DFT results

formula & symmetry & theory & remark & result & measured \\
\hline
SrPd3Rh4O12 & Im-3 & HSE06 & - & magnitude of the largest Rh magnetic moment within atomic spheres 0.30 μB; magnitude of the largest Pd magnetic moment within atomic spheres 0.29 μB; magnitude of the largest O magnetic moment within atomic spheres 0.13 μB & - \\
ZrRuIrAl & F-43m & r2SCAN & - & elastic tensor component C11 390 GPa; elastic tensor component C12 136 GPa; elastic tensor component C44 115 GPa & - \\
C14 GdRu2 & - & r2SCAN & - & magnetic moment 2.08 Bohr magnetons per atom & saturation moment per atom = 2.1 μB (MgZn2 type, 0 K) \\
CuZn & C2/m & r2SCAN & - & mean atomic volume 12.5 Å^3/atom & CuZn (Pm-3m): volume = 12.77 Å³/atom (diffraction) \\
PdAgAuSn2 & P4/nmm & r2SCAN & - & C_abs/V of a small sphere in water (400–700 nm) 13 μm²/μm³; C_abs/V of a small sphere in water (700–1350 nm) 2.9 μm²/μm³ & - \\
Ni2Pd3Au & P4/mmm & r2SCAN & - & Bader partial charge averaged over Ni sites 0.32 e; Bader partial charge averaged over Pd sites -0.17 e; Bader partial charge averaged over Au sites -0.11 e & - \\
Mn7ZnN2 & P4/mmm & r2SCAN & - & principal component of the electric field gradient at the zinc site 0.33 ×10²¹ V/m²; EFG asymmetry parameter η at the Zn site 0.00; magnitude of e²qQ/h at the Zn site 0.962 MHz; highest-frequency Zn NQR line 0.289 MHz; principal component of the electric field gradient at the nitrogen site -1.09 ×10²¹ V/m²; EFG asymmetry parameter η at the N site 0.00 & - \\
RbLi2OsCl8 & P-1 & r²SCAN+rVV10 & - & mean atomic volume 24.4 Å^3/atom & - \\
CaRh5Sb2 & Immm & r2SCAN & - & C_abs/V of a small sphere in water (400–700 nm) 19 μm²/μm³; C_abs/V of a small sphere in water (700–1350 nm) 4.8 μm²/μm³ & - \\
Ni9SnSi2 & P4/mmm & r2SCAN & - & shear modulus G 103 GPa; modulus of elasticity in tension 268 GPa; negative ratio of transverse to axial strain 0.30; mass density 8.75 g/cc; bulk modulus under hydrostatic loading 218 GPa; elastic anisotropy (universal index) 0.36 & - \\
ZrGeSb & P4/nmm & r2SCAN & - & imaginary part of the interband dielectric function at 3 eV 20; imaginary part of the interband dielectric function at 5 eV 14 & - \\
TiTaRh & Cmcm & r2SCAN & - & Ti 3d electron count per atom (filled states) 2.8; Ti 3d-band center vs. EF (occupied states) -2.39 eV; Ta 5d electron count per atom (filled states) 4.1; Ta 5d-band center vs. EF (occupied states) -2.48 eV; Rh 4d electron count per atom (filled states) 8.3; Rh 4d-band center vs. EF (occupied states) -3.56 eV & - \\
RbNaCa2Nb4O13 & P4/mmm & r²SCAN+SOC & - & energy separation of the spin-split valence bands 0.00 meV; valence-band linear Rashba/Dresselhaus spin-splitting coefficient 0.00 eV Å; spin splitting ΔCB 0.00 meV; conduction band spin splitting parameter αc 0.00 eV Å & - \\
Ni3Rh2Pt6 & P-1 & r2SCAN & - & magnetic moment 0.68 Bohr magnetons per atom & - \\
ordered AgGa0.5Al0.5Se2 & I-4 & GW (G₀W₀@r²SCAN) & - & theoretical band gap 2.04 eV & - \\
Na4Ga3Si3O12Br sodalite & - & r2SCAN & - & band gap pressure coefficient 70.1 meV/GPa; theoretical V(dE_g/dV) -4.25 eV; theoretical change in the smallest direct energy gap per unit volumetric strain -4.25 eV; bulk modulus under hydrostatic loading 60.6 GPa & - \\
Cs2PdH4F10 & P21/c & r2SCAN & - & F 2p electron count per atom (filled states) 5.6; centre of gravity of the occupied F 2p states with respect to the top of the valence band -2.50 eV & - \\
Mg2Ni2Ge & Immm & r2SCAN & metallic, and in good metals electrons carry most of the heat & K/G 1.85; longitudinal speed of sound 5.67 km s⁻¹; transverse elastic wave velocity vt 3.18 km s⁻¹; vm 3.54 km s⁻¹; Debye temperature 426 K; amorphous limit of the lattice thermal conductivity 1.1 W/mK & - \\
CsCeTiS4 & P21/m & r²SCAN+rVV10 shifted to the HSE06 gap & - & refractive index at 589 nm for light polarized nearly perpendicular to the ab plane 2.10; RI at 589 nm (along b) 2.13; RI at 589 nm (vibration direction 3° from a) 2.24 & - \\
CrFeRh & I4mm & r2SCAN & - & C_abs/V of a small sphere in water (400–700 nm) 10 μm²/μm³; C_abs/V of a small sphere in water (700–1350 nm) 2.4 μm²/μm³ & - \\
La3ScGe2 & Immm & r2SCAN & - & mean atomic volume 28.4 Å^3/atom & - \\
B2F4 & P21/c & r²SCAN+SOC & - & r2SCAN band gap with spin-orbit coupling 5.25 eV & - \\
Rb2K4Zn2O5 & C2/m & r2SCAN & - & O 2p electron count per atom (filled states) 5.4; centre of gravity of the occupied O 2p states with respect to the top of the valence band -1.24 eV & - \\
Tl4Bi2S5 & Pnma & r²SCAN shifted to the HSE06 gap+SOC & - & refractive index for 589 nm light polarised parallel to the a-axis 4.47; RI at 589 nm (along b) 4.50; index of refraction along c at a wavelength of 589 nm 4.24 & - \\
ordered Ti2Sn0.5Si0.5C & P-6m2 & r2SCAN & - & mean atomic volume 13.9 Å^3/atom & - \\
Sc5Al2Sb & I4/mcm & r2SCAN & - & elastic tensor component C11 150 GPa; elastic tensor component C12 20.5 GPa; elastic tensor component C13 56.2 GPa; elastic tensor component C33 91.5 GPa; elastic tensor component C44 61.7 GPa; elastic tensor component C66 46.1 GPa & - \\
YTiAs & P4/nmm & r2SCAN & - & λ_dip (reflectance) 430 nm; reflectance R(λ_dip) 36 % & - \\
CaLa3Ti4O12 & Pm & r²SCAN+U & - & Bader partial charge averaged over Ca sites 1.61 e; Bader partial charge averaged over La sites 2.12 e; Bader partial charge averaged over Ti sites 2.13 e; Bader partial charge averaged over O sites -1.38 e & - \\
ScZr2Pd & I4/mmm & r2SCAN & - & C_abs/V of a small sphere in water (400–700 nm) 18 μm²/μm³; C_abs/V of a small sphere in water (700–1350 nm) 4.2 μm²/μm³ & - \\
hexagonal K3Bi & P63/mmc & r2SCAN & - & bandgap (r2SCAN, SOC not included) 0.48 eV & - \\
NiMn3Cr2(PO4)6 & P1 & r²SCAN+U & - & K/G 2.93; longitudinal speed of sound 7.84 km s⁻¹; transverse elastic wave velocity vt 3.80 km s⁻¹; vm 4.27 km s⁻¹; Debye temperature 562 K; amorphous limit of the lattice thermal conductivity 1.7 W/mK & - \\
Sc2Pt2Zn & Immm & r2SCAN & - & mean atomic volume 18.0 Å^3/atom & - \\